First-principles data

## Cl2 H5 N1 [Imm2], at 2 GPa
mTASK results
theoretical minimum direct band gap: 8.679 eV

## Nb2 Pd1 [Fmmm], under biaxial strain of -0.5% in the (100) plane
HSE12s results
density of states within about 0.2 eV of the Fermi energy: 0.566 states/eV per atom
avg. Fermi velocity v_F: 6.036 10⁵ m/s
strain-induced change in total energy: 0.414 meV/atom
mean in-plane stress σ_∥ (positive = tensile): -0.776 GPa

## Nb2O5 (niobia) [C2/m]
PBEsol results
remark: doubtful: a label or description may not fit the structure that was computed
Hill shear modulus: 23.19 GPa
VRH Young's modulus: 61.84 GPa
observed: Nb2O5 (P2/m): shear modulus 58.5 GPa (polycrystal, 295 K, sonic resonance); Nb2O5 (phase not stated): Young's modulus 180 GPa (298 K)

## Hf1 Se2 Ta1 Te2 [P-3m1]
HSE06 results
remark: doubtful: it includes the strain energy of another functional's geometry
heat of formation: -0.97 eV atom⁻¹